Formula, Space group, Case, Theory, Remark, ω_max(Γ) [1/cm], measured
Cu2Sb-type manganese aluminum germanide, -, at 10 GPa, DFT (r2SCAN), without LO-TO splitting, 388, -
HgPd3, I4/mmm, -, HSE12s, without LO-TO splitting, 187, -
S6Sn2Zr, R-3, -, rVV10, without LO-TO splitting, 306, -
AgLaOSe, P4/nmm, "+2% uniaxial strain along [001], other dimensions held", r²SCAN+D3(BJ)-ATM, without LO-TO splitting, 438, -
AuBr2Cl2K2, Cmmm, -1.5% biaxial strain in the (001) plane, PET-OMAD-S (machine-learned potential), without LO-TO splitting, 280, -
Hf4ScTi, Amm2, "+2.4% biaxial strain in the (100) plane, other dimensions held", DFT (PBEsol), without LO-TO splitting, 211, -
LaIn2O4I, P4/mmm, -, DFT (r2SCAN), without LO-TO splitting, 518, -
In3Al2As5, R3m, -, hybrid DFT (HSE06), without LO-TO splitting, 369, -
half-Heusler GeHfPt, -, +3.6% uniaxial strain along [001], PET-OMAD-S (machine-learned potential), without LO-TO splitting, 184, -
CaN4SrTi2, P4mm, -, DFT (r2SCAN), without LO-TO splitting, 839, -
Ge3Pb3S2Se2Te2, Cm, -, DFT (PBEsol), without LO-TO splitting, 225, -
BBaS4Y, C2/m, on the lattice of BaBiBS4, DFT (PBEsol), without LO-TO splitting, 870, -
Hf2Si, I4/mcm, -2% uniaxial strain along [110], hybrid DFT (HSE06), without LO-TO splitting, 361, -
Ag8HgSr2Zn, P-6m2, -, PET-MAD-S 1.6 (machine-learned potential), without LO-TO splitting, 204, -
CdCo3O4, R-3m, -, DFT (PBEsol), not the ground state; without LO-TO splitting, 422, -
ilmenite nickel titanate, -, -1.5% uniaxial strain along [0001], DFT (r2SCAN), not the ground state; without LO-TO splitting, 697, "unstrained NiTiO3 (R-3): highest zone-centre phonon 705 cm⁻¹ (powder, Raman spectroscopy)"